DFT results

We ran DFT (PBEsol) on Cd4Mg2SSe4Te (space group No. 12) (remark: doubtful: differences from other cells or methods may come from unequal k-meshes, smearings or other settings) and found that its max. Γ phonon freq. (computed cell) is 240.9 cm-1.
When BHf3N2 (space group No. 71) (-1.5% (001) biaxial strain) is calculated with DFT (PBEsol), the electronic density of states near the Fermi level (within about 0.2 eV) is 0.247 states/eV per atom, the energy relative to the unstrained structure is 9.330 meV per atom and the mean biaxial stress (tension positive) is -8.383 GPa.
When Sc2SeTe2 (space group No. 9) (strained +1.5% in shear between [010] and [001]) is calculated with DFT (PBEsol), the energy relative to the unstrained structure is 0.669 meV per atom and the τ_shear is 0.525 GPa.
When TaNb5C3 (space group R3) is calculated with PET-MAD-S 1.6 (machine-learned potential), the ΔEf is -0.63 eV/atom.
When potassium lithium beryllium antimonide (KLiBe2Sb2) (space group No. 164) is calculated with mBEEF, the calculated bandgap energy is 1.36 eV.
When AgH2I4Rb (space group No. 23) is calculated with optB88-vdW (remark: without LO-TO splitting), the highest optical phonon frequency at Γ is 658 cm-1.
When sodium yttrium bismuth telluride (Na2YBiTe4) (space group No. 10) is calculated with PET-MAD-S 1.6 (machine-learned potential), the arithmetic mean of the Voigt and Reuss shear moduli is 18.13 GPa, the Young's modulus E in the Hill approximation is 45.24 GPa, the max. Γ phonon freq. (computed cell) is 171.0 cm-1, the Poisson's ratio (Voigt–Reuss–Hill average) is 0.248, the longitudinal sound velocity vl (polycrystalline) is 3.143 km/s and the polycrystalline transverse sound velocity is 1.820 km/s.
When lithium barium arsenide (LiBaAs) (space group No. 187) is calculated with PET-OMAD-S (machine-learned potential), the average volume per atom is 26.3 A^3/atom.
When hafnium gallium silicide (Hf4GaSi) (space group No. 97) is calculated with HSE06 hybrid DFT, the bulk modulus B0 is 136 GPa.
When C4HfNbSi2 (space group No. 156) is calculated with vdW-DF-cx, the ΔEf is -0.03 eV/atom.
We ran optPBE-vdW on ZnSnSb2 (space group I-42d) (+3.6% biaxial strain in the (001) plane) and found that its average volume per atom is 34.3 A^3/atom.
When Sn3Ge5 (space group P-43m) is calculated with PET-MAD-S 1.6 (machine-learned potential), the mixing energy relative to Ge and Sn in the Fd-3m structure is 36.26 meV per atom.
We ran DFT (PBEsol) on cobalt monogermanide (CoGe) (space group No. 62) (-3% (010) biaxial strain) and found that its calculated bandgap energy is 0.00 eV. As measured, unstrained CoGe (P213) has a band gap of 0 eV (metallic, no gap).
We ran GAM on copper aluminum sulfide (CuAlS2) (space group No. 194) ([11-20] axis strained uniaxially by +1.2%) and found that its average volume per atom is 19.2 A^3/atom. Experimentally, unstrained CuAlS2 (I-42d) has a volume of 18.57 Å³/atom (diffraction).
When Cd2HgSSe3Zn (space group No. 25) (-2.4% (001) biaxial strain) is calculated with DFT (PBEsol), the lowest optical-branch frequency at the BZ center (negative for an imaginary mode) is 20.13 cm-1.
When ZrCuSiAs-type AsLaOZn (space group No. 129) is calculated with SevenNet-0 (machine-learned potential), the ΔEf is -1.90 eV/atom.